Calculated properties

## CsCl-type ruthenium monoaluminide
PET-OMAD-S (machine-learned potential) results
G_H: 98.94 GPa
E_Hill: 255.6 GPa
C11: 299.7 GPa
C12: 157.2 GPa
C44: 123.2 GPa
highest phonon frequency at q = 0 for the cell used in the calculation: 354.7 cm-1
measured: shear modulus 106 GPa (polycrystal, experimental column of Table 8), Young's modulus 267 GPa (B2)

## half-Heusler ScPtSb [F-43m]
PET-OMAD-S (machine-learned potential) results
G_H: 53.20 GPa
E_Hill: 137.5 GPa
C11: 166.3 GPa
C12: 82.16 GPa
C44: 62.27 GPa
polycrystalline Poisson's ratio ν (Hill average): 0.292

## α′-Ag3In [Pm-3m, No. 221]
PET-OMAD-S (machine-learned potential) results
G_H: 21.01 GPa
E_Hill: 58.64 GPa
C11: 108.6 GPa
C12: 86.50 GPa
C44: 32.20 GPa
polycrystalline Poisson's ratio ν (Hill average): 0.396
measured: Ag3In (alloy, P63/mmc): Young's modulus 82.3 GPa (303 K, nanoindentation)

## SrGaGeH [P3m1, No. 156], biaxial ε_∥ = +2%, (0001) plane
GGA-PBEsol results
G_H: 39.66 GPa
E_Hill: 91.89 GPa
C11: 122.0 GPa
C12: 22.98 GPa
C13: 19.16 GPa
C33: 60.14 GPa

## Nb2MoCN2 [P3m1, No. 156]
PET-MAD-S 1.6 (machine-learned potential) results
G_H: 190.8 GPa
E_Hill: 463.6 GPa
C11: 503.4 GPa
C12: 162.7 GPa
C13: 112.0 GPa
C33: 668.4 GPa

## ordered Zn0.75Cd0.25Se [P-43m, No. 215]
GGA-PBEsol results
G_H: 24.10 GPa
E_Hill: 63.96 GPa
highest phonon frequency at q = 0 for the cell used in the calculation: 210.9 cm-1
mixing enthalpy with respect to F-43m ZnSe and F-43m CdSe: 12.28 meV atom⁻¹
polycrystalline Poisson's ratio ν (Hill average): 0.327
longitudinal sound speed in the polycrystalline material: 4.148 km/s

## zinc blende ZnS [F-43m, No. 216], biaxial ε_∥ = -1.2%, (001) plane
GGA-PBEsol results
G_H: 34.36 GPa
E_Hill: 90.61 GPa
strain energy per atom: 2.076 meV atom⁻¹
polycrystalline Poisson's ratio ν (Hill average): 0.319
longitudinal sound speed in the polycrystalline material: 5.501 km/s
measured: unstrained ZnS (F-43m): longitudinal speed of sound 5.398 km/s (295 K, Voigt-Reuss-Hill average of measured elastic constants); unstrained ZnS (sphalerite, F-43m): shear modulus 32.3 GPa (isotropic polycrystalline average), Poisson's ratio 0.29 (CVD material); unstrained ZnS (zincblende, F-43m): Young's modulus 75 GPa

## MoSi3C4 [P3m1, No. 156]
PET-OMAD-S (machine-learned potential) results
G_H: 114.6 GPa
E_Hill: 291.6 GPa
C11: 382.2 GPa
C12: 124.9 GPa
C13: 109.1 GPa
C33: 472.7 GPa

## Ru2AlSi [P4/mmm, No. 123], 1:1 superlattice
r²SCAN results
G_H: 135.2 GPa
E_Hill: 344.2 GPa
Drude plasma energy ħω_p averaged over directions: 6.668 eV
bare in-plane plasma frequency ω_p,ab: 6.804 eV
intraband plasma frequency ω_p (E ∥ c): 6.388 eV
bulk resistivity × MFP, directional mean: 9.465 10⁻¹⁶ Ω m²

## cubic aluminium arsenide
GGA-PBE results
G_H: 39.88 GPa
E_Hill: 99.88 GPa
C11: 104.0 GPa
C12: 48.87 GPa
C44: 51.08 GPa
polycrystalline Poisson's ratio ν (Hill average): 0.252
measured: shear modulus 44 GPa, Young's modulus 116 GPa, C11 120.5 GPa (cubic, 298 K), C12 57 GPa, C44 57.2 GPa (zinc blende, 300 K), Poisson's ratio 0.3 (zincblende)

## sodium yttrium sulfide [R-3m, No. 166], external pressure of 0.5 GPa
GGA-PBEsol results
G_H: 32.92 GPa
E_Hill: 81.31 GPa
C11: 114.6 GPa
C12: 30.72 GPa
C13: 27.56 GPa

## rutile germanium(IV) oxide [P42/mnm, No. 136], biaxial ε_∥ = -3.6%, (001) plane
GGA-PBEsol results
G_H: 141.7 GPa
E_Hill: 366.8 GPa
C11: 379.8 GPa
C12: 274.2 GPa
C13: 213.2 GPa
measured: unstrained GeO2 (P42/mnm): C11 337.2 GPa (single crystal, ultrasonics); unstrained GeO2 (rutile structure, P42/mnm): shear modulus 150.8 GPa (298 K, isotropic average), C12 188.2 GPa (298 K), C13 187.4 GPa (298 K); unstrained GeO2 (tetragonal, P42/mnm): Young's modulus 378 GPa

## zinc blende gallium monoarsenide, external pressure of 2 GPa
GGA-PBEsol results
G_H: 44.29 GPa
E_Hill: 111.9 GPa
C11: 119.0 GPa
C12: 58.62 GPa
C44: 57.24 GPa
measured: GaAs (F-43m) at ambient pressure: Young's modulus 119 GPa (single crystal), C11 119 GPa (300 K); GaAs (cubic, F-43m) at ambient pressure: C44 59.6 GPa (298 K); GaAs (zincblende, F-43m) at ambient pressure: shear modulus 48.8 GPa (isotropic polycrystal average), C12 56.6 GPa

## NaCu2 [P6/mmm, No. 191]
PET-OMat-S (machine-learned potential) results
G_H: 16.54 GPa
E_Hill: 42.39 GPa
C11: 87.81 GPa
C12: 49.56 GPa
C13: 25.50 GPa
C33: 20.97 GPa

## Li4MgZn3As4 [P-43m, No. 215]
PET-OMAD-S (machine-learned potential) results
G_H: 39.07 GPa
E_Hill: 94.39 GPa
highest phonon frequency at q = 0 for the cell used in the calculation: 390.6 cm-1
mixing enthalpy with respect to F-43m LiZnAs and F-43m LiMgAs: 11.88 meV atom⁻¹
polycrystalline Poisson's ratio ν (Hill average): 0.208
longitudinal sound speed in the polycrystalline material: 4.955 km/s

## GaF3 [R-3c]
PET-OMAD-S (machine-learned potential) results
G_H: 44.21 GPa
E_Hill: 94.69 GPa
C11: 83.01 GPa
C12: -19.95 GPa
C13: 31.72 GPa
C33: 125.0 GPa

## cadmium monosulfide [Cmc21, No. 36]
PET-OMAD-S (machine-learned potential) results
G_H: 16.58 GPa
E_Hill: 45.57 GPa
highest phonon frequency at q = 0 for the cell used in the calculation: 293.9 cm-1
polycrystalline Poisson's ratio ν (Hill average): 0.374
longitudinal sound speed in the polycrystalline material: 4.120 km/s
aggregate shear-wave velocity V_S: 1.850 km/s
measured: CdS (P63mc): shear modulus 15 GPa, Poisson's ratio 0.38, longitudinal speed of sound 4.5 km/s (single crystal, 300 K, piezoelectrically active mode); CdS (hexagonal, P63mc): Young's modulus 42 GPa (293 K, polycrystal average from single-crystal data); CdS (hexagonal, class 6mm, P63mc): transverse speed of sound 1800 m/s (piezoelectrically stiffened shear mode v4D)

## CsBi [P4/mmm, No. 123]
PET-OMAD-S (machine-learned potential) results
G_H: 18.24 GPa
E_Hill: 43.07 GPa
C11: 50.80 GPa
C12: 3.33 GPa
C13: 9.77 GPa
C33: 56.16 GPa

## Al3P2N [P3m1, No. 156]
GGA-PBEsol results
G_H: 47.86 GPa
E_Hill: 124.2 GPa
C11: 163.0 GPa
C12: 66.81 GPa
C13: 59.34 GPa
C33: 232.8 GPa

## PtAs2 [Pa-3]
GGA-PBEsol results
G_H: 92.05 GPa
E_Hill: 231.1 GPa
C11: 326.7 GPa
C12: 72.46 GPa
C44: 74.01 GPa

## HgAl2Se4 [I-4], on the lattice of HgAl2S4
PET-MAD-S 1.6 (machine-learned potential) results
G_H: 23.71 GPa
E_Hill: 64.06 GPa
C11: 94.68 GPa
C12: 52.14 GPa
C13: 65.54 GPa
C33: 88.29 GPa

## rock salt potassium fluoride
GGA-PBE results
G_H: 16.77 GPa
E_Hill: 42.31 GPa
C11: 60.48 GPa
C12: 14.18 GPa
C44: 13.48 GPa
polycrystalline Poisson's ratio ν (Hill average): 0.262
measured: shear modulus 16 GPa, Young's modulus 41 GPa, C11 65.6 GPa (NaCl structure, single crystal, 298 K, adiabatic, ultrasonic), C12 14.6 GPa (NaCl structure, single crystal, 298 K, adiabatic, ultrasonic), C44 12.5 GPa (cubic, single crystal, 298 K), Poisson's ratio 0.283 (rock salt, 300 K, Hill average of single-crystal constants, ultrasonic pulse)

## ordered PbSe0.25S0.75 [Pm-3m, No. 221]
PET-OMAD-S (machine-learned potential) results
G_H: 24.62 GPa
E_Hill: 63.99 GPa
highest phonon frequency at q = 0 for the cell used in the calculation: 100.5 cm-1
mixing enthalpy with respect to Fm-3m PbSe and Fm-3m PbS: 8.498 meV atom⁻¹
polycrystalline Poisson's ratio ν (Hill average): 0.300
longitudinal sound speed in the polycrystalline material: 3.304 km/s

## wurtzite InN [P63mc], +2.4% biaxial strain in the (0001) plane
GGA-PBEsol results
G_H: 54.27 GPa
E_Hill: 141.1 GPa
C11: 197.9 GPa
C12: 86.68 GPa
C13: 77.84 GPa
C33: 180.9 GPa
measured: InN (P63mc): C11 225 GPa (film, grazing-incidence inelastic x-ray scattering), C13 108 GPa (film, grazing-incidence inelastic x-ray scattering), C33 265 GPa (film, grazing-incidence inelastic x-ray scattering); unstrained InN (P63mc): C12 104 GPa (298 K)

## zinc metasilicate [R-3c, No. 167]
MACE-MPA-0 (machine-learned potential) results
G_H: 36.66 GPa
E_Hill: 98.64 GPa
C11: 212.5 GPa
C12: 114.8 GPa
C13: 55.47 GPa
C33: 132.8 GPa

## Al3Ag [Pm-3m, No. 221]
PET-OMAD-S (machine-learned potential) results
G_H: 33.16 GPa
E_Hill: 88.70 GPa
highest phonon frequency at q = 0 for the cell used in the calculation: 274.0 cm-1
enthalpy of mixing ΔH_mix with respect to pure Fm-3m aluminum and Fm-3m silver: 27.16 meV atom⁻¹
polycrystalline Poisson's ratio ν (Hill average): 0.337
longitudinal sound speed in the polycrystalline material: 5.308 km/s

## magnesium monoxide [Fm-3m, No. 225]
GGA-PBEsol results
G_H: 127.6 GPa
E_Hill: 302.8 GPa
C11: 300.1 GPa
C12: 91.68 GPa
C44: 146.1 GPa
measured: shear modulus 130.3 GPa (periclase, 298 K), Young's modulus 320 GPa (cubic), C11 286 GPa (periclase, single crystal, 298 K), C12 95.4 GPa (single crystal, 298 K), C44 154.6 GPa (rock-salt, single crystal, 293 K)

## ordered ZnS0.5Te0.5 [P3m1, No. 156], biaxial ε_∥ = -1%, (0001) plane
GGA-PBEsol results
G_H: 27.02 GPa
E_Hill: 71.11 GPa
C11: 102.8 GPa
C12: 47.44 GPa
C13: 38.15 GPa

## TiOs [Pm-3m, No. 221], cell parameters taken from HfOs
PET-MAD-S 1.6 (machine-learned potential) results
G_H: 74.95 GPa
E_Hill: 192.8 GPa
C11: 330.3 GPa
C12: 60.09 GPa
C44: 49.42 GPa
polycrystalline Poisson's ratio ν (Hill average): 0.286

## GaBP2 [P-4m2, No. 115], biaxial ε_∥ = +2%, (001) plane
GGA-PBEsol results
G_H: 80.45 GPa
E_Hill: 192.3 GPa
C11: 209.0 GPa
C12: 30.38 GPa
C13: 66.88 GPa

## AlBP2 [P-4m2, No. 115]
PET-OMAD-S (machine-learned potential) results
G_H: 60.67 GPa
E_Hill: 154.0 GPa
C11: 193.1 GPa
C12: 44.92 GPa
C13: 79.10 GPa
C33: 216.8 GPa

## marcasite ferrous disulfide [Pnnm, No. 58]
GGA-PBEsol results
G_H: 139.0 GPa
E_Hill: 329.1 GPa
polycrystalline Poisson's ratio ν (Hill average): 0.184
longitudinal sound speed in the polycrystalline material: 8.386 km/s
aggregate shear-wave velocity V_S: 5.219 km/s
elastic-constant Debye temperature T_D: 728.0 K
measured: FeS2 (cubic, Pa-3): Debye temperature 630 K (calorimetric); FeS2 (pyrite, Pa-3): shear modulus 132.5 GPa (isotropic polycrystalline average), Young's modulus 286.8 GPa (298 K, average value), Poisson's ratio 0.15 (isotropic polycrystalline average), longitudinal speed of sound 8.4 km/s, transverse speed of sound 5.166 km/s